Calculated properties

Calculations on NaAgO [I4/mmm] with PBEsol yield an a-axis length of 9.360 Å and a unit cell dimension c of 4.638 Å. In the lab, NaAgO (I4/mmm) shows a = 9.52, c = 4.617 Å (diffraction).